DFT results

Calculations on orthorhombic CsBi$_2$CuS$_4$ (space group Cmcm) with DFT (r2SCAN) yield a magnetic moment of 0.00 μB per atom.
Calculations on KSrP (space group Pnma) with DFT (r2SCAN) yield a volume of 31.9 Å³ per atom.
With r2SCAN+rVV10, averaged at 300 K, we obtain for TlCuI2 (space group I-4m2) a mean hole mass of 1.31 mₑ.
Calculations on rhombohedral Ag$_6$AsI$_3$ (space group R$\bar{3}$c) with r2SCAN+D4 yield a formation energy of 0.02 eV per atom.
Calculations on tetragonal sodium tetraiodoaluminate (space group I$\bar{4}$) with hybrid DFT (HSE06) yield a calculated least direct gap of 4.80 eV.
Calculations on rhombohedral Na$_4$BaP$_2$ (space group R$\bar{3}$m) with r2SCAN+rVV10 yield a density of 2.77 g/cm³, an energy above competing phases of 19 meV/atom and a cohesive energy of 2.65 eV/atom.
Calculations on rhombohedral Mg$_3$WO$_6$ (space group R3) with DFT (r2SCAN) yield a volume of 10.5 Å³ per atom.
Calculations on hexagonal Rb$_2$C$_3$O$_3$ (space group P$\bar{6}$2m) with DFT (r2SCAN) yield a volume of 17.3 Å³ per atom.
With G0W0 with spin-orbit coupling, we obtain for perovskite BiRhO$_3$ a calculated band gap of 1.19 eV. When BiRhO3 (Pnma) is measured, the band gap is 1.3 eV (powder, diffuse reflectance).
With DFT (r2SCAN), we obtain for hexagonal LiHg$_2$ (space group P6/mmm) a density of 10.56 g/cm³, a cohesive energy of 1.08 eV/atom and a states at Fermi level of 0.302 per eV per atom.
With r2SCAN+rVV10, from the optical spectrum, we obtain for tetragonal RaBaBi (space group I4/mmm) (wavelength: 633, thickness: 10) a plasma energy of the free electrons of 1.72 eV.
With DFT (r2SCAN), we obtain for rhombohedral Na$_2$LiScH$_6$ (space group R3) a volume of 11.9 Å³ per atom.
With PBEsol, at 300 K with vibrations, we obtain for tetragonal Sm$_2$TlGe$_2$ (space group P4/mbm) a volume at 300 K with vibrations by PBEsol of 24.03 Å³ per atom.
Calculations on trigonal SrCa$_2$Mg$_6$N$_6$ (space group P$\bar{3}$m1) with hybrid DFT (HSE06) yield a calculated least direct gap of 3.08 eV.
With DFT (r2SCAN), we obtain for cubic Au$_3$TaTe$_4$ (space group P$\bar{4}$3m) a formation energy of -0.25 eV per atom.
Calculations on trigonal ZrSn$_2$O$_6$ (space group P$\bar{3}$1m) with DFT (r2SCAN) yield a calculated band gap of 3.95 eV.
Calculations on cubic aluminium vanadate (space group F$\bar{4}$3m) with PBE0 yield a magnetic moment of 0.00 μB per atom.
With hybrid DFT (HSE06), we obtain for monoclinic KLiTiO$_3$ (space group C2/c) a calculated least direct gap of 5.37 eV, a density of 3.12 g/cm³ and an energy above competing phases of 2 meV/atom.
With DFT (r2SCAN), we obtain for Rb3TlF4 (space group Pm-3m) a density of 5.00 g/cm³ and an energy above competing phases of 11 meV/atom.
With r2SCAN+rVV10, we obtain for α-NaFeO2-type SrHfN$_2$ a magnetic moment of 0.00 μB per atom.
With DFT (r2SCAN), we obtain for LaNi2Al3 (space group Cmcm) a resistivity at 300 K of a square wire 8 nm wide in r2SCAN of 32.8 μΩ cm.
With r2SCAN+rVV10, we obtain for Rb3Au3P2 (space group R-3m) a formation energy of -0.55 eV per atom.
Calculations on cubic LiMgPdSb (space group F$\bar{4}$3m) with DFT (r2SCAN) yield a magnetic moment of 0.00 μB per atom.
Calculations on hexagonal ordered Mg$_{0.5}$Zn$_{0.5}$ (space group P6$_3$/mmc) with r2SCAN, from the optical spectrum yield a plasma energy of the free electrons of 6.21 eV.
With DFT (r2SCAN), we obtain for hexagonal Ti$_6$BePb$_2$ (space group P$\bar{6}$2m) a volume of 18.1 Å³ per atom.
Calculations on Cs2Se3S2 (space group Cm) with r2SCAN+rVV10 yield a formation energy of -0.73 eV per atom.
With DFT (r2SCAN), we obtain for hexagonal Li$_2$BeSi (space group P6$_3$/mmc) a resistivity at 300 K of a square wire 8 nm wide in r2SCAN of 53.8 μΩ cm.
With DFT (r2SCAN), we obtain for tetragonal TaMoH$_3$ (space group P4/nmm) a magnetic moment of 0.00 μB per atom.
Calculations on cubic Ca$_3$LaPd$_4$ (space group Im$\bar{3}$m) with r2SCAN, at 300 K with vibrations yield a volume at 300 K with vibrations by r2SCAN of 22.69 Å³ per atom.
With hybrid DFT (HSE06), we obtain for fluorite-type mercuric fluoride a calculated least direct gap of 2.90 eV.
Calculations on monoclinic IOCl (space group P2$_1$) with r2SCAN+rVV10 yield a field gradient Vzz at I of -185.17 10²¹ V/m², an asymmetry η of the gradient at I of 0.15 and a frequency of ¹²⁷I's highest NQR line of 920.1 MHz.
With r2SCAN, from the Fermi surface, we obtain for rhombohedral Ba$_3$Ag$_2$Ge$_2$Te (space group R$\bar{3}$m) a mean plasma frequency of 2.80 eV.